Computed values

Calculations on Zr3Re10N20 (Pnnm) with DFT (r2SCAN) yield a ρ of 10.55 g/cc, an E_hull (compound itself excluded from the hull) of 1 meV/atom, a cohesive energy of 6.21 eV atom⁻¹ and a density of states at the Fermi energy of 0.11 per eV per atom. Calculations on Co2NiGe7 (No. 139) with DFT (r2SCAN) yield a calculated E_gap of 0.0 eV. Calculations on CoAuO2 (No. 194) with DFT (r2SCAN) yield a mean atomic volume of 11 Å3/atom. Calculations on Sc7ZrN8 (No. 225) with DFT (r2SCAN) yield a bulk elastic modulus of 221 GPa. Calculations on zinc nitride (No. 164) with DFT (r2SCAN) yield a formation energy from the elements of 0.0 eV atom⁻¹. As measured, Zn3N2 (Ia-3) has a formation enthalpy of -5.4 kcal/mol (298.15 K). Calculations on NaCdInI3Br (No. 62) with the study of doping limits (r²SCAN, against HSE06's band edges) yield an n-type Fermi-level pinning position below the conduction band edge of 0.92 eV. With RPBE, we obtain for a (100)-oriented Ca4YNi8Si2 surface (No. 88) a ΔE_ads of undissociated N2 at the RPBE level of -0.81 eV. Calculations on Tl10Sr9O14 (C2/m) with DFT (r2SCAN) yield a calculated Eg (direct) of 2.38 eV and a calculated electronic band gap Eg with SOC included of 2.24 eV. Calculations on N on O's site in SrO2 (I4/mmm) with r²SCAN, against HSE06's band edges yield a donor ionization energy ΔED from the conduction band edge of 3.50 eV, an EA − EV of 2.79 eV and an energy depth of the deepest N-related level of 1.89 eV. Calculations on Ta5C4N (No. 160) with DFT (r2SCAN) yield a ρ of 14.49 g/cc, an E_hull (compound itself excluded from the hull) of 40 meV/atom, a cohesive energy of 8.28 eV atom⁻¹ and a density of states at the Fermi energy of 0.25 per eV per atom. Calculations on GaAl5O9 (P-3) with DFT (r2SCAN) yield a shear modulus G of 151 GPa and an E-modulus of 378 GPa. Calculations on lithium orthotantalate (No. 12) with hybrid DFT (HSE06) yield a calculated E_gap of 6.0 eV. In experiments on Li3TaO4 (alloy, Fm-3m), the band gap is 4.65 eV. With hybrid DFT (HSE06), we obtain for Mg5Zn3O8 (No. 139) a calculated Eg (direct) of 3.93 eV. With DFT (r2SCAN), we obtain for DyNiTl (P-62m) a formation energy from the elements of -0.4 eV atom⁻¹. Calculations on NaCuTe (No. 194) with r²SCAN+rVV10 yield a mean atomic volume of 23 Å3/atom. In the lab, NaCuTe (P4/nmm) shows a volume of 22.73 Å³/atom (diffraction). Calculations on the (121) surface of RbBa2AsO (Pnma) with r²SCAN+rVV10 (remark: about 0.7 eV more on a face of like energy) yield an ionization energy (IE) calculated with a semilocal XC functional of 1.82 eV and an electron affinity at the semilocal level of 0.80 eV. Calculations on nine-layer rhombohedral barium ruthenate with DFT (PBEsol) yield a bulk elastic modulus of 123 GPa. Calculations on Mo4MnSiB2 (No. 140) with DFT (r2SCAN) yield a formation energy from the elements of -0.5 eV atom⁻¹. With DFT (r2SCAN), we obtain for the H(i) defect in Ni4Pt (No. 87) a single-atom hydrogen binding energy in the host of -0.26 eV, a V(host + one H atom) − V(host) of 2.9 Å³, a net cell magnetic moment change ΔM for one added H atom of -0.62 μB and a decrease in total magnetic moment on adding one H atom of 0.62 μB. Calculations on AgGa11O12F12 (No. 5) with r²SCAN+rVV10 yield a calculated E_gap of 1.2 eV. Calculations on Sr5GdMg6O12 (P21/m) with DFT (r2SCAN) yield a formation energy from the elements of -2.9 eV atom⁻¹. Calculations on Ba2LaAlO5 (No. 140) with hybrid DFT (HSE06) yield a calculated Eg (direct) of 4.79 eV, a ρ of 6.20 g/cc and an E_hull (compound itself excluded from the hull) of 166 meV/atom. With DFT (r2SCAN), we obtain for Er3RhB4 (No. 47) a formation energy from the elements of -0.7 eV atom⁻¹. With DFT (PBEsol), we obtain for L21 Ru2VGe a mean atomic volume of 13 Å3/atom. Calculations on Ca7TiN6 (No. 72) with hybrid DFT (HSE06) yield a calculated E_gap of 2.2 eV. Calculations on PbWO4 (P213) with hybrid DFT (HSE06) yield a calculated Eg (direct) of 5.80 eV. Measurements on PbWO4 (I41/a) find a band gap of 4.7 eV (thermoluminescence and photocurrent). With DFT (r2SCAN), we obtain for BaZnO2 (P3121) a formation energy from the elements of -2.3 eV atom⁻¹. Calculations on Ga4SbAs3 (P-43m) with hybrid DFT (HSE06) yield a calculated Eg (direct) of 0.83 eV. When GaAs0.75Sb0.25 (alloy, F-43m) is measured, the band gap is 1.08 eV (film, 300 K, photoemission). Calculations on Er5TlGa2 (No. 140) with DFT (r2SCAN) yield a formation energy from the elements of -0.6 eV atom⁻¹. With DFT (r2SCAN), we obtain for Ti7N9 (No. 123) an area-averaged γ of the equilibrium crystal shape (ECS) of 0.88 J m⁻², a surface area fraction of the dominant form on the equilibrium crystal shape of 54 %, a flatness of the minimum-surface-energy crystal shape of 2.44, an elongation of the Wulff shape of 1, a sphericity of the Wulff shape of 0.75 and a 5 nm particle formation energy of -1.563 eV atom⁻¹. With r²SCAN+rVV10, we obtain for chalcopyrite BeSiAs2 a ρ of 4.13 g/cc, an E_hull (compound itself excluded from the hull) of -117 meV/atom and a cohesive energy of 4.00 eV atom⁻¹. Calculations on molybdenum(VI) oxide (No. 189) with DFT (r2SCAN) yield a mean atomic volume of 15 Å3/atom. Experimentally, MoO3 (Pnma) has a volume of 12.68 Å³/atom (diffraction).